AuCrS2 (R-3m): theory against experiment

### Lattice constant c
| source | value | notes |
|---|---|---|
| expt. | 21.531 Å | powder X-ray diffraction |
| HSE06 | 21.28 Å | calculated |
| PBE | 21.35 Å | calculated |
| PBEsol | 21.26 Å | calculated |

### Lattice constant a
| source | value | notes |
|---|---|---|
| expt. | 3.502 Å | powder X-ray diffraction |
| PBEsol | 3.451 Å | calculated |
| HSE06 | 3.558 Å | calculated |
| PBE | 3.552 Å | calculated |